Experimentally, B2O3 (hexagonal, P3121) has a formation enthalpy of -1273.5 kJ/mol (298 K). When B2O3 in C2 is calculated with r2SCAN, the energy of formation is -2.51 eV/atom. We ran r2SCAN on Mn2BeB5 in Cm and found that its density is 4.67 g/cm³, its energy above competing phases is 174 meV/atom, its cohesive energy is 5.26 eV/atom and its states at Fermi level is 0.11 per eV per atom. We ran r2SCAN on orthorhombic FePtGe2 in Pmn2_1, orthorhombic and found that its volume is 15.4 Å³/atom. We ran r2SCAN+rVV10 on Fe(CN)2 in P-31m and found that its calculated least direct gap is 1.12 eV. When tetragonal U3AsN4 in P4/mmm, tetragonal is calculated with r2SCAN, the largest atomic moment is 1.02 μB, the magnetisation is 0.28 T, the size of the spin polarisation at Fermi level is 100 % and the lead of parallel spins over the best other order is 13 meV per magnetic atom. Experiment gives Cs2Se (phase not stated) a density of 4.39 g/cm³ (pycnometric). We ran rev-vdW-DF2 on orthorhombic cesium selenide in Cmce, orthorhombic and found that its density is 4.00 g/cm³ and its energy above competing phases is 91 meV/atom. When orthorhombic nickel manganite in Imma, orthorhombic is calculated with PBE+U, the energy of formation is -1.73 eV/atom. When trigonal LaMgSnI in P-3m1, trigonal is calculated with r2SCAN+rVV10, the volume is 34.7 Å³/atom. When orthorhombic LiMnRhO4 in Imma, orthorhombic is calculated with r2SCAN, the energy of formation is -1.76 eV/atom. In experiments on Li2BeF4 (R-3), the volume is 10.82 Å³/atom (diffraction). When Li2BeF4 in Fd-3m is calculated with PBE, the volume is 8.7 Å³/atom. We ran r2SCAN+rVV10 on Cs2AgFeBr6 in R-3m and found that its volume is 31.5 Å³/atom. When cubic ThMg16Al12 in I-43m, cubic is calculated with r2SCAN, the net moment is 0.00 μB/atom. When rhombohedral scandium chromite in R3c, rhombohedral is calculated with r2SCAN+U, the density is 4.56 g/cm³ and the energy above competing phases is 34 meV/atom. We ran r2SCAN on Cs2TlSrBr5 in P-1 and found that its energy of formation is -1.89 eV/atom. When hexagonal ScNi4B in P6/mmm, hexagonal is calculated with PBE, the net moment is 0.00 μB/atom. Experiment gives CsF (Fm-3m) an electronic permittivity of 2.16 (293 K). When B1 cesium fluoride is calculated with r2SCAN, the electronic permittivity by r2SCAN is 2.28.